{"compound": "ordered W₀.₆₂₅Mo₀.₃₇₅", "space_group": "P2", "system": "at 8 GPa", "method": "AM05", "D(E) averaged from about 0.2 eV below to about 0.2 eV above EF [states/eV per atom]": 0.490}
{"compound": "wurtzite AsGa", "space_group": "P6₃mc", "system": "+1.5% uniaxial strain along [0001], other dimensions held", "experiment": "AsGa (P63mc): highest zone-centre phonon 267 cm⁻¹ (nanostructure, Raman scattering at room temperature)", "method": "PW91", "remark": "without LO-TO splitting", "ω_max(Γ) [cm⁻¹]": 250}
{"compound": "CuInLiS₃", "space_group": "Imm2", "system": "at 1.5 GPa", "method": "PBE", "D(E) averaged from about 0.2 eV below to about 0.2 eV above EF [states/eV per atom]": 0.404}
{"compound": "Ga₄Ge₃", "space_group": "C2/m", "method": "PBE", "mean atomic volume [Å³ per atom]": 20.2}
{"compound": "ordered PdGe₀.₂₅Si₀.₇₅", "space_group": "Pm", "method": "r2SCAN", "shortest center-to-vertex distance in the Pd coordination polyhedron [Å]": 2.428, "distance from Pd to its farthest first-shell neighbor [Å]": 2.989}
{"compound": "ordered PtS₀.₅Se₁.₅", "space_group": "Cm", "system": "-1.6% biaxial strain in the (100) plane", "method": "PBE+D3(BJ)", "mean atomic volume [Å³ per atom]": 19.0}
{"compound": "GeHfNZr", "space_group": "R3m", "system": "-3% uniaxial strain along [0001]", "method": "PBEsol", "mean atomic volume [Å³ per atom]": 15.2}
{"compound": "In2SeS", "space_group": "R3m", "method": "GW (G0W0@PBE)", "calculated direct gap Eg,dir [eV]": 1.196}
{"compound": "wurtzite AlN", "space_group": "P63mc", "system": "-2.4% biaxial strain in the (0001) plane", "method": "AM05", "lowest zone-centre optic mode frequency (negative when imaginary) [cm⁻¹]": 223.3}
{"compound": "NiPdPt₂Si₄", "space_group": "Pm", "system": "+2% biaxial strain in the (100) plane, other dimensions held", "method": "PBEsol", "average nearest-neighbor distance [Å]": 2.392, "shortest center-to-vertex distance in the Si coordination polyhedron [Å]": 2.359, "distance from Si to its farthest first-shell neighbor [Å]": 2.760}
{"compound": "SrSn2Sb2", "space_group": "P-3m1", "method": "PBE", "enthalpy of formation [eV/atom]": -0.30}
{"compound": "Fe₃Mn₃Sn₂", "space_group": "P6̄m2", "system": "+3% biaxial strain in the (0001) plane", "method": "PBE", "remark": "doubtful: the cell may not be fully relaxed", "unit-cell parameter c [Å]": 4.281, "ρ [g/cm3]": 8.017, "average nearest-neighbor distance [Å]": 2.597, "shortest center-to-vertex distance in the Sn coordination polyhedron [Å]": 2.742, "distance from Sn to its farthest first-shell neighbor [Å]": 2.829, "out-of-plane strain ε⊥ for the (0001) orientation [%]": 0.195}
{"compound": "Ge9Si7", "space_group": "P3m1", "system": "+1% biaxial strain in the (10-10) plane", "method": "MACE-MPA-0 (machine-learned potential)", "strain energy per atom [meV/atom]": 2.222, "mean in-plane stress σ∥ (positive = tensile) [GPa]": 1.599}
{"compound": "PtSe₄Zr", "space_group": "P2/c", "system": "+1% biaxial strain in the (100) plane, other dimensions held", "method": "PBE+D3(BJ)", "average nearest-neighbor distance [Å]": 2.570, "shortest center-to-vertex distance in the Pt coordination polyhedron [Å]": 2.527, "distance from Pt to its farthest first-shell neighbor [Å]": 2.617}
{"compound": "Ca2ScNbO6", "space_group": "P4/mmm", "method": "PBE", "enthalpy of formation [eV/atom]": -3.00}
{"compound": "AlBr₂Cl₂Cu", "space_group": "Cm", "system": "+2% uniaxial strain along [010], other dimensions held", "method": "PBE+D3(BJ)", "strain energy per atom [meV/atom]": 1.855, "stress along the uniaxial loading direction (positive for tension) [GPa]": 1.347}